Computed values

hafnium titanate [I4$_1$md] by r2SCAN+D3(BJ)-ATM => calculated direct band gap 2.941 eV
orthorhombic BaSi2 [Pnma], +1.6% biaxial strain in the (010) plane by HSE06 hybrid DFT => calculated direct band gap 1.551 eV [measured: BaSi2 (Pnma): smallest direct gap = 1.39 eV (film, 500 nm, 295 K, direct absorption edge from photocurrent spectrum)]
Mg$_2$Au$_4$Se$_5$S$_3$ [P1] by DFT (PBEsol) (remark: doubtful) => hole effective mass (harmonic mean over directions) 0.818 m_0
silver aluminum gallium sulfide (Ag$_2$AlGaS$_4$) [I$\bar{4}$] by r2SCAN+D4 => hole effective mass (harmonic mean over directions) 0.758 m_0
6H-carborundum, +1.6% equibiaxial strain in (0001) by r2SCAN meta-GGA => lattice strain perpendicular to the (0001) planes -0.267 %
Ti-Cr compound TiCr$_5$ [C2/m] by r2SCAN meta-GGA (remark: without LO-TO splitting) => highest Γ-point phonon frequency 364 cm-1
In5AsP2SO2 [Pmm2] by BLYP (remark: doubtful: it includes the strain energy of another functional's geometry) => ΔE$_{mix}$ vs. Pmm2 In$_5$As$_3$SO$_2$ and Pmm2 In$_5$P$_3$SO$_2$ 2.103 meV atom⁻¹
Hf-Ir-Au compound Hf$_4$IrAu [P4/mmm] by PET-OMat-S (machine-learned potential) => lowest q = 0 optical phonon frequency ν$_{opt}$ (minus sign if imaginary) 61.22 cm-1
Ta5Bi [Cmmm] by r2SCAN+D3(BJ)-ATM => electronic DOS in a window of about ±0.4 eV centered on the Fermi energy 0.652 states/eV per atom
calcium beryllium germanide (CaBeGe) [F$\bar{4}$3m] by HSE06 hybrid DFT (remark: doubtful: it includes the strain energy of another functional's geometry) => enthalpy of formation -0.05 eV/atom
rock-salt CaTe [Fm-3m] by r2SCAN meta-GGA => cell volume per atom 32.6 Å³ per atom [measured: volume = 31.93 Å³/atom (diffraction)]
Sr-Ca-Ag compound Sr$_2$CaAg [P4mm] by SevenNet-0 (machine-learned potential) => lowest q = 0 optical phonon frequency ν$_{opt}$ (minus sign if imaginary) 44.19 cm-1